We ran SevenNet-l3i5 (machine-learned potential) on Na (sodium) (Im-3m, No. 229) and found that its cell volume per atom is 37 Å^3/atom. In the lab, it shows a volume of 37.98 Å³/atom (78 K, diffraction).
We ran PBEsol on AuRu (P-6m2, No. 187) and found that its cell volume per atom is 15 Å^3/atom.
We ran PBEsol on antifluorite Rb2S (Fm-3m) and found that its cell volume per atom is 38 Å^3/atom. Experiment gives it a volume of 37.31 Å³/atom (diffraction).
We ran SevenNet-l3i5 (machine-learned potential) on OsSe2 (P42/mnm) and found that its cell volume per atom is 21 Å^3/atom. When OsSe2 (Pa-3) is measured, the volume is 17.52 Å³/atom (diffraction).